Task: estimate the optB88-vdW result for ordered In₀.₅Ga₀.₅P₀.₅As₀.₅ (space group #6) (+1.2% biaxial strain parallel to (100)).
Answer: energy difference ΔE with respect to the unstrained lattice 1.985 meV per atom and mean in-plane stress (negative in compression) 1.007 GPa

Task: estimate the r2SCAN+rVV10 result for MoReTe4 (space group P-6m2) (remark: doubtful: it includes the strain energy of another functional's geometry).
Answer: formation energy from the elements -0.1 eV atom⁻¹

In the lab, AlAs (F-43m) shows a volume of 22.67 Å³/atom (diffraction).
Task: estimate the DFT (PBEsol) result for WZ AlAs.
Answer: average volume per atom 23 Å^3/atom

Task: estimate the MACE-MPA-0 (machine-learned potential) result for MoCrN₂ (space group #164).
Answer: bulk modulus B_0 411 GPa

Q: What does DFT (PBEsol) give for HfSi₃C₂Ge₂ (space group #160) (remark: doubtful)?
A: The mean density of states in a window of roughly ±0.2 eV centred on E_F is 0.382 states/eV per atom.

Task: estimate the PBEsol+D4 result for hexagonal Na₃Sb.
Answer: lowest optical phonon frequency at Γ (imaginary shown as negative) 45.01 1/cm

Task: estimate the PET-MAD-S 1.6 (machine-learned potential) result for CuLiIBr (space group #156).
Answer: polycrystalline shear modulus in the Voigt-Reuss-Hill approximation 7.07 GPa, modulus of elasticity (Hill average) 19.67 GPa, elastic modulus C11 46.99 GPa, elastic modulus C12 29.32 GPa, elastic modulus C13 19.75 GPa and elastic modulus C33 41.54 GPa

Q: What does r2SCAN+D3(BJ) give for ordered In₀.₅Ga₀.₅S (space group #187)?
A: The lowest optical phonon frequency at Γ (imaginary shown as negative) is 26.41 1/cm.

Q: What does MACE-MPA-0 (machine-learned potential) give for ZrTiInN (space group P-6m2) (-2.25% biaxial strain in the (0001) plane, other dimensions held)?
A: The energy difference ΔE with respect to the unstrained lattice is 16.79 meV per atom and the mean in-plane stress (negative in compression) is -7.982 GPa.

As measured, ZnS (P63mc) has a C33 of 138 GPa (single crystal, ultrasonic) and a C44 of 28.6 GPa.
Task: estimate the DFT-LDA result for wurtzite ZnS.
Answer: elastic modulus C33 153.4 GPa and elastic modulus C44 29.26 GPa

As measured, GaAs (F-43m) has a longitudinal speed of sound of 5.15 km/s (acoustic velocity for backward Brillouin scattering), a transverse speed of sound of 3.35 km/s (single crystal, 300 K, piezoelectrically active shear mode) and a Debye temperature of 360 K (effective value at 300 K).
Q: What does DFT (PBEsol) give for 2H-GaAs?
A: The aggregate compressional wave velocity V_P is 4.901 km s⁻¹, the polycrystalline transverse sound velocity is 2.804 km s⁻¹ and the θ_D from the mean sound velocity is 326.1 K.

Q: What does DFT (PBE) give for CsTlClF2 (space group Imm2)?
A: The lowest optical phonon frequency at Γ (imaginary shown as negative) is -37.87 1/cm.

Task: estimate the DFT (PBE) result for InGaAlN3 (space group Cm).
Answer: bulk modulus B_0 157 GPa

Task: estimate the DFT (PBEsol) result for CsCl-type AuCs (space group #221).
Answer: hole conductivity effective mass (directional harmonic mean) 0.138 m_e

Q: What does DFT (PBEsol) give for Ge₃HfO₈ (space group #12)?
A: The average volume per atom is 10 Å^3/atom.

Task: estimate the DFT (PBEsol) result for BaSn2P2 (space group I4/mmm).
Answer: theoretical density 5.307 g/cc, average nearest-neighbour interatomic distance 2.892 Å, lattice parameter a 5.045 Å, c 10.74 Å and mean bond length between the Sn site and its 4 nearest neighbours 2.702 Å